crystal  space group  case  functional  result  measured
triclinic Zn3InAlSe3S3  P1, triclinic  -  DFT-r2SCAN  density 4.357 g/cm³; mean distance to the nearest neighbour 2.359 Å; lattice constant a 6.794 Å; lattice constant b 6.829 Å; lattice constant c 7.448 Å; mean distance from Se to its 3 nearest neighbours 2.457 Å  -
marcasite-type RuSb2  -  -  DFT-r2SCAN  density 8.870 g/cm³; mean distance to the nearest neighbour 2.645 Å; lattice constant a 5.980 Å; lattice constant b 6.715 Å; lattice constant c 3.213 Å; mean distance from the Sb site to its first shell of neighbours 2.645 Å  density 9.063 g/cm³ (loellingite, 298 K), a = 5.951, b = 6.674, c = 3.179 Å (diffraction, on the paper's own axes)
V2Mo  I4/mmm  -  DFT-r2SCAN  density 7.851 g/cm³; mean distance to the nearest neighbour 2.623 Å; lattice constant a 3.035 Å; lattice constant c 9.086 Å; mean distance from the V site to its 14 nearest neighbours 2.801 Å  -
cubic ZrRuFeSn  F-43m, cubic  +1.6% uniaxial strain along [110]  DFT-r2SCAN  density 9.517 g/cm³; mean distance to the nearest neighbour 2.730 Å; shortest distance from Ru to its first shell of neighbours 2.733 Å; longest distance from Ru to its first shell of neighbours 2.767 Å; mean transverse strain -0.399 %  -
SrAlLaIn  P4mm  -  DFT-r2SCAN  density 4.985 g/cm³; mean distance to the nearest neighbour 3.374 Å; lattice constant a 3.915 Å; lattice constant c 8.006 Å; mean distance from the Al site to its 14 nearest neighbours 3.619 Å  -
triclinic Na2CdSnSe3S  P1, triclinic  -  DFT-r2SCAN  density 3.841 g/cm³; mean distance to the nearest neighbour 2.565 Å; lattice constant a 6.650 Å; lattice constant b 6.707 Å; lattice constant c 7.035 Å; mean distance from S to its 4 nearest neighbours 2.627 Å  -
tetragonal YAgCuSi2  I-4m2, tetragonal  -  DFT-r2SCAN  density 6.177 g/cm³; mean distance to the nearest neighbour 2.535 Å; lattice constant a 4.054 Å; lattice constant c 10.35 Å; mean distance from the Ag site to its 4 nearest neighbours 2.482 Å  -
In2HfZn3  P4/mmm  -  DFT-r2SCAN  density 8.782 g/cm³; mean distance to the nearest neighbour 2.905 Å; lattice constant a 3.419 Å; lattice constant c 9.773 Å; mean distance from the In site to its 14 nearest neighbours 3.123 Å  -
hexagonal Ta4Pt3  P6/mmm, hexagonal  -  DFT-r2SCAN  density 18.55 g/cm³; mean distance to the nearest neighbour 2.643 Å; lattice constant a 5.176 Å; lattice constant c 5.049 Å; mean distance from the Pt site to its 12 nearest neighbours 2.807 Å  -
monoclinic Ag4TiTeS3  Cm, monoclinic  -  DFT-HSE06  density 5.338 g/cm³; mean distance to the nearest neighbour 2.450 Å; lattice constant a 8.824 Å; lattice constant b 8.594 Å; lattice constant c 7.194 Å; β of the conventional cell 126.7 °  -
tetragonal Li2BaZrO4  I-42m, tetragonal  -  DFT-HSE06  density 4.517 g/cm³; mean distance to the nearest neighbour 2.084 Å; lattice constant a 5.556 Å; lattice constant c 7.297 Å; mean distance from the Zr site to its 4 nearest neighbours 1.968 Å  -
tetragonal B2AsBi  P-4m2, tetragonal  -  DFT-r2SCAN  density 7.505 g/cm³; mean distance to the nearest neighbour 2.180 Å; lattice constant a 3.613 Å; lattice constant c 5.178 Å; mean distance from the Bi site to its 4 nearest neighbours 2.318 Å  -
Al5N2P3  R3m  -  DFT-r2SCAN  density 2.628 g/cm³; mean distance to the nearest neighbour 2.100 Å; lattice constant a 3.557 Å; mean distance from the Al site to its first shell of neighbours 2.184 Å  -
cubic SrBaAgBi  F-43m, cubic  -  DFT-r2SCAN  density 6.453 g/cm³; mean distance to the nearest neighbour 3.564 Å; lattice constant a 8.231 Å; mean distance from the Ba site to its 8 nearest neighbours 3.564 Å  -
Ti4C5  I4/m  -  DFT-r2SCAN  density 4.147 g/cm³; mean distance to the nearest neighbour 2.106 Å; lattice constant a 6.911 Å; lattice constant c 4.217 Å; mean distance from the C site to its first shell of neighbours 2.143 Å  -
cubic Mo7Ge  Pm-3, cubic  -  DFT-r2SCAN  density 9.960 g/cm³; mean distance to the nearest neighbour 2.547 Å; lattice constant a 4.988 Å; mean distance from the Mo site to its first shell of neighbours 2.885 Å  -
Ba8Si3GeO16  Pm  -  DFT-HSE06  density 5.511 g/cm³; mean distance to the nearest neighbour 1.941 Å; lattice constant a 7.517 Å; lattice constant b 5.844 Å; lattice constant c 10.37 Å; β of the conventional cell 90.03 °  -
tetragonal Sc2RuPd  P4/mmm, tetragonal  -  DFT-r2SCAN  density 7.272 g/cm³; mean distance to the nearest neighbour 2.783 Å; lattice constant a 3.254 Å; lattice constant c 6.416 Å; mean distance from the Pd site to its 8 nearest neighbours 2.850 Å  -
triclinic KYIn2I5Cl  P1, triclinic  -  DFT-HSE06  density 3.733 g/cm³; mean distance to the nearest neighbour 3.035 Å; lattice constant a 8.387 Å; lattice constant b 8.694 Å; lattice constant c 8.458 Å; mean distance from Cl to its nearest neighbour 2.590 Å  -
monoclinic Y4ZrScZn6  C2/m, monoclinic  -  DFT-r2SCAN  density 5.777 g/cm³; mean distance to the nearest neighbour 2.952 Å; lattice constant a 14.81 Å; lattice constant b 4.912 Å; lattice constant c 8.545 Å; β of the conventional cell 125.2 °  -
Mg2CdZn2Te5  R3m  -  DFT-HSE06  density 4.804 g/cm³; mean distance to the nearest neighbour 2.729 Å; lattice constant a 4.487 Å; lattice constant c 55.31 Å; mean distance from the Te site to its 4 nearest neighbours 2.755 Å  -
cubic InS  F-43m, cubic  -  r2SCAN+D3(BJ)  density 4.058 g/cm³; mean distance to the nearest neighbour 2.692 Å; lattice constant a 6.218 Å; shortest distance from In to another atom 2.692 Å  InS (orthorhombic, Pnnm): density 5.2 g/cm³ (298 K)
trigonal La2SeSHF  P3m1, trigonal  1 + 1 superlattice  DFT-r2SCAN  density 5.729 g/cm³; mean distance to the nearest neighbour 2.629 Å; lattice constant a 4.155 Å; lattice constant c 7.924 Å; mean distance from Se to its 12 nearest neighbours 3.158 Å; mean distance from S to its 12 nearest neighbours 3.066 Å  -
tetragonal K5AuI4  I4/mmm, tetragonal  -  DFT-r2SCAN  density 3.451 g/cm³; mean distance to the nearest neighbour 3.466 Å; lattice constant a 4.970 Å; lattice constant c 35.07 Å; mean distance from the K site to its 6 nearest neighbours 3.512 Å  -